Simulation summary

- Ag2MnSO6 (#146): DFT-PBEsol theoretical energy band gap 0.5 eV
- InSbSSe2 (#156), +1% uniaxial strain along [11-20], other dimensions held: HSE06+D3(BJ) theoretical energy band gap 0.8 eV
- lanthanum bromide (LaBr3) (#148): HSE12 theoretical energy band gap 5.7 eV; vs experimental value: LaBr3 (P63/m): band gap 5.3 eV
- beta-manganese pyrovanadate, -2.4% biaxial strain in the (001) plane: MN15 (remark: doubtful) theoretical energy band gap 4.2 eV; vs experimental value: unstrained Mn2V2O7 (beta, monoclinic thortveitite-like, C2/m): band gap 1.75 eV (powder, UV-vis diffuse reflectance)
- rhodium iron selenide (Rh2FeSe6) (#12): DFT-PBEsol theoretical energy band gap 0.0 eV
- intermetallic Ti2Ag5 (#139): DFT (LDA) theoretical energy band gap 0.0 eV
- intermetallic Pd2Sn3 (#164): WC theoretical energy band gap 0.0 eV
- Cu2ZnSnS4 (Pmn21), +2.4% biaxial strain in the (010) plane: hybrid DFT (HSE06) theoretical energy band gap 1.3 eV
- Sr8AuN4 (R-3m): SCAN+rVV10 theoretical energy band gap 0.0 eV
- PbBi2Te2Se2 (#10): rev-vdW-DF2 theoretical energy band gap 0.3 eV
- intermetallic Hf5Mn4Ru (#123): HISS (remark: doubtful: it relaxed to a cell whose proportions differ from the given one's by over 8%) theoretical energy band gap 0.0 eV
- rubidium lanthanum sulfide (RbLaS2) (#166), on the lattice of RbLaSe2: GW (G₀W₀@PBEsol) theoretical energy band gap 3.9 eV; vs experimental value: RbLaS2 (R-3m): optical gap 3.84 eV (at room temperature, from photoluminescence excitation spectra, on an Eu-doped single crystal)